Computed values

- ordered InTe0.5Se0.5 (P1), neutral antisite tellurium on the selenium sublattice (Te_{Se}) (site 4 of 4), 32-atom supercell: PBE0@PBE computed width of the largest electronic gap close to EF 1.485 eV, computed energy gap between occupied and unoccupied states 1.485 eV
- PtTe2 (platinum ditelluride), two-dimensional structure: HSE06@PBE computed width of the largest electronic gap close to EF 1.001 eV, computed energy gap between occupied and unoccupied states 1.001 eV
- Mg2Cd3ZnTe6 (P2): PBE computed width of the largest electronic gap close to EF 1.145 eV, computed energy gap between occupied and unoccupied states 1.145 eV
- AlP (Pa-3), neutral Al vacancy, 32-atom cell: revPBE computed width of the largest electronic gap close to EF 0.399 eV, computed energy gap between occupied and unoccupied states 0.000 eV [lab value: undoped AlP (phase not stated): band gap = 2.5 eV (at 0 or 4 K)]
- NaCuO2 (Cmcm), neutral Na interstitial, 32-atom cell: PBE+D4 computed width of the largest electronic gap close to EF 0.602 eV, computed energy gap between occupied and unoccupied states 0.000 eV
- ordered Al0.75Ga0.25P (P-43m): r2SCAN computed width of the largest electronic gap close to EF 1.989 eV, computed energy gap between occupied and unoccupied states 1.989 eV
- InGa2Al2As5 (R3m), substitutional germanium impurity at the arsenic site (Ge_{As}) (next to 4 Al), 6.67% Ge-doped: PBE computed width of the largest electronic gap close to EF 0.320 eV, computed energy gap between occupied and unoccupied states 0.000 eV
- ordered Ge0.75Si0.25O2 (Pmmm), substitutional antimony impurity at the germanium site (Sb_{Ge}) (site 3 of 3), substituted fraction x = 1/12: PBE+D3(BJ) computed width of the largest electronic gap close to EF 1.799 eV, computed energy gap between occupied and unoccupied states 0.000 eV
- TiO2 (titanium dioxide) (P6422), substitutional fluorine impurity at the oxygen site (F_{O}), 5.56% F-doped: r2SCAN computed width of the largest electronic gap close to EF 3.790 eV, computed energy gap between occupied and unoccupied states 0.088 eV [lab value: undoped TiO2 (phase not stated): band gap = 3.2 eV (bulk)]
- zinc-blende aluminum arsenide: PBEsol+D3(BJ) computed width of the largest electronic gap close to EF 1.468 eV, computed energy gap between occupied and unoccupied states 1.468 eV [lab value: band gap = 2.16 eV]
- willemite-II silicon nitride (I-43d): PBE0@PBE computed width of the largest electronic gap close to EF 6.242 eV, computed energy gap between occupied and unoccupied states 6.242 eV [lab value: Si3N4 (amorphous): band gap = 5.0 eV (approximate value)]
- BaGa4Se7 (BGSe) (Pc), neutral lithium in an interstitial position (Li_{i}), 24-atom supercell: PBE computed width of the largest electronic gap close to EF 1.456 eV, computed energy gap between occupied and unoccupied states 0.000 eV [lab value: undoped BaGa4Se7 (Pc): band gap = 2.73 eV]